First-principles data

GLLB-SC predicts that ordered Cd$_{0.5}$Zn$_{0.5}$Te(11$\bar{2}$0) surface (space group P3m1) (8.8 Å thick film) has a computed bandgap of 3.0 eV.
HSE06@PBE gives an isolated sheet of SnSSe (space group Pm) (1L) an E$_{vac}$ − E$_{VBM}$ of 6.6 eV.
HSE06@PBE gives a sheet of 3R-WS2 (space group R3m) (4 layers) (remark: doubtful) an E$_{vac}$ − E$_{VBM}$ of 5.1 eV. In the lab, WS2 (R3m) shows an ionisation energy of 5.74 eV (film, 1 layer).
GFN1-xTB (tight binding) predicts that ordered Sn$_{0.75}$Si$_{0.25}$ (space group P$\bar{4}$m2) (remark: doubtful: the cell and its end members may not have kept one structure) has a mixing energy relative to Sn and Si in the I41/amd structure of -258.7 meV/atom.
PET-OMat-S (machine-learned potential) predicts that Hf$_{2}$V$_{2}$TiN$_{5}$ (space group Immm) has an average volume per atom of 10 A^3/atom.
HSE06@PBE gives a (10$\bar{1}$0)-oriented surface of cadmoselite (cadmium selenide) (3.7 Å thick film) a computed smallest direct gap of 2.529 eV. Experimentally, bulk CdSe (hexagonal, P63mc) has a band gap of 1.7 eV.
PBE gives rocksalt hafnium carbide(110) surface (space group Fm$\bar{3}$m) (4.9 Å thick film) an average DOS within approximately ±0.2 eV of the Fermi level of 0.470 states/eV per atom.
r²SCAN+D3(BJ)-ATM gives $\mathrm{As_{S}}$ (next to 2 Cd and 2 Zn) in CdZn$_{2}$S$_{3}$ (space group I$\bar{4}$m2) (on 1 of 15 sublattice sites) (remark: doubtful: it includes the strain energy of another functional's geometry) a substitution energy of 2.6 eV.